Calculated properties

In2Ga2S2TeSe in Pm
functional: N12-SX
remark: doubtful: it includes the strain energy of another functional's geometry
ΔH_mix relative to InGaSSe (Pmn21) and InGaSTe (Pmn21): 6.857 meV atom⁻¹

rocksalt InN in Fm-3m, -0.5% uniaxial strain parallel to [111]
functional: r²SCAN+rVV10
V/N: 12.5 Å³ per atom
expt.: unstrained InN (P63mc): volume 15.39 Å³/atom (diffraction)

Ga4NAs2P in R3m
functional: r²SCAN+SOC
electronic density of states near the Fermi level (within about 0.2 eV): 0.058 states/eV per atom

NbCr2C2 in R-3m
functional: HISS
remark: doubtful: the cell isn't fully relaxed
electronic density of states near the Fermi level (within about 0.2 eV): 0.553 states/eV per atom